Computed values

Formula & Symmetry & System & Method & Remark & Maximum zone-center phonon frequency (no LO-TO splitting) [cm-1] & expt. \\
\hline
Sb4Se3 & R-3m & +2% uniaxial strain along [1-100] & r2SCAN+D3(BJ) & without LO-TO splitting & 197 & - \\
CdI2-type SiS2 & P-3m1 & - & PBEsol+D3(BJ) & without LO-TO splitting & 586 & SiS2 (bulk chain structure of edge-sharing tetrahedra, Ibam): highest zone-centre phonon = 630 cm⁻¹ (Raman) \\